{"compound": "ordered Hf0.5Zr0.5O2", "space_group": "Pc", "system": "biaxial ε∥ = +2%, (010) plane", "method": "DFT-PBEsol", "calculated band gap [eV]": 3.76}
{"compound": "GaAlAsBi", "space_group": "Pmm2", "method": "WC", "calculated band gap [eV]": 0.00}
{"compound": "HfSnO4", "space_group": "Pc", "system": "in the unit cell of HfTiO4", "method": "DFT-PBEsol", "calculated band gap [eV]": 3.50}
{"compound": "La2TaSbO8", "space_group": "Cm", "method": "DFT-PBEsol", "calculated band gap [eV]": 3.15}
{"compound": "cubic perovskite PbSnO3", "method": "DFT (r2SCAN)", "calculated band gap [eV]": 2.19, "experimental value": "PbSnO3 (Fd-3m): band gap = 2.8 eV (powder, UV-vis diffuse reflectance)"}
{"compound": "ordered CuS0.5Se0.5", "space_group": "P3m1", "system": "biaxial ε∥ = -2.25%, (0001) plane", "method": "DFT-PBEsol", "calculated band gap [eV]": 0.00}
{"compound": "SnWS3Se", "space_group": "P3m1", "system": "biaxial ε∥ = +2%, (0001) plane", "method": "HSE03", "remark": "doubtful: the gap is so narrow that the bands may be crossed or inverted", "calculated band gap [eV]": 0.13}
{"compound": "InGa2Bi3", "space_group": "P3m1", "system": "+0.8% biaxial strain in the (0001) plane", "method": "DFT-PBEsol", "calculated band gap [eV]": 0.00}